When the titanium tungsten boride TiW2B4 in Immm, no. 71 is calculated with r2SCAN, the modulus of rigidity (G) is 235 GPa and the modulus of elasticity in tension is 567 GPa.

When niccolite (NiAs) is calculated with PBEsol, the modulus of rigidity (G) is 53 GPa and the modulus of elasticity in tension is 143 GPa.

When the lithium yttrium copper selenide LiY2CuSe4 in R3m, no. 160 is calculated with r2SCAN, the modulus of rigidity (G) is 25 GPa and the modulus of elasticity in tension is 65 GPa.

When Ti12Tl5C8 in P-6m2 is calculated with r2SCAN, the modulus of rigidity (G) is 100 GPa and the modulus of elasticity in tension is 245 GPa.

When Ni3CuSi8 in Pm-3m is calculated with r2SCAN, the modulus of rigidity (G) is 38 GPa and the modulus of elasticity in tension is 106 GPa.

We ran r2SCAN on AgMgGe22O46 in P-1, no. 2 and found that its modulus of rigidity (G) is 119 GPa and its modulus of elasticity in tension is 301 GPa.

We ran r2SCAN on PbLu6Bi9Te24 in R3m and found that its modulus of rigidity (G) is 12 GPa and its modulus of elasticity in tension is 29 GPa.

We ran r2SCAN+rVV10 on intermetallic LiPtIn2 in Fm-3m, no. 225 and found that its modulus of rigidity (G) is 38 GPa and its modulus of elasticity in tension is 101 GPa.

We ran r2SCAN+rVV10 on CdTeI6 in R3, no. 146 and found that its modulus of rigidity (G) is 8 GPa and its modulus of elasticity in tension is 20 GPa.

We ran PBEsol on Ti5CuSb3 in P63/mcm and found that its modulus of rigidity (G) is 79 GPa and its modulus of elasticity in tension is 199 GPa.

We ran r2SCAN on the hafnium molybdenum nitride Hf5MoN6 in C2/m, no. 12 and found that its modulus of rigidity (G) is 148 GPa and its modulus of elasticity in tension is 379 GPa.

We ran r2SCAN+rVV10 on Mg4PoSe3 in Pmn21 and found that its modulus of rigidity (G) is 15 GPa and its modulus of elasticity in tension is 40 GPa.

When the hafnium nitride Hf12N13 in R-3, no. 148 is calculated with PBEsol, the modulus of rigidity (G) is 173 GPa and the modulus of elasticity in tension is 426 GPa.

We ran r2SCAN on Na3Y4AgSe2S6 in R-3m, no. 166 and found that its modulus of rigidity (G) is 29 GPa and its modulus of elasticity in tension is 72 GPa.

We ran r2SCAN on the manganese carbide Mn2C in I4_1/amd, no. 141 and found that its modulus of rigidity (G) is 79 GPa and its modulus of elasticity in tension is 191 GPa.

When GeSi5 in C2, no. 5 is calculated with r2SCAN+rVV10, the modulus of rigidity (G) is 49 GPa and the modulus of elasticity in tension is 123 GPa.

We ran r2SCAN on the lithium yttrium silicide LiY7Si8 in Pmmn, no. 59 and found that its modulus of rigidity (G) is 59 GPa and its modulus of elasticity in tension is 143 GPa.

We ran r2SCAN on intermetallic TiAl2 in Cmmm, no. 65 and found that its modulus of rigidity (G) is 90 GPa and its modulus of elasticity in tension is 215 GPa.

When the lithium strontium sulfide Li2SrS2 in Pnma, no. 62 is calculated with r2SCAN, the modulus of rigidity (G) is 29 GPa and the modulus of elasticity in tension is 72 GPa.

When the palladium telluride Pd3Te2 in P2_1/m, no. 11 is calculated with r2SCAN, the modulus of rigidity (G) is 22 GPa and the modulus of elasticity in tension is 58 GPa.

When the yttrium cobalt oxide Y7Co8O24 in Cm, no. 8 is calculated with r2SCAN, the modulus of rigidity (G) is 82 GPa and the modulus of elasticity in tension is 214 GPa.

We ran PBEsol on the zirconium gold carbide Zr6Au3C4 in R-3m, no. 166 and found that its modulus of rigidity (G) is 95 GPa and its modulus of elasticity in tension is 241 GPa.

When pyrite-type SnO2 is calculated with r2SCAN, the modulus of rigidity (G) is 117 GPa and the modulus of elasticity in tension is 301 GPa. Experiment gives SnO2 (P42/mnm) a shear modulus of 98 GPa (polycrystal, ultrasonic) and a Young's modulus of 263 GPa (298 K).

We ran r2SCAN on RbGaPo2 in I4/mcm, no. 140 and found that its modulus of rigidity (G) is 10 GPa and its modulus of elasticity in tension is 26 GPa.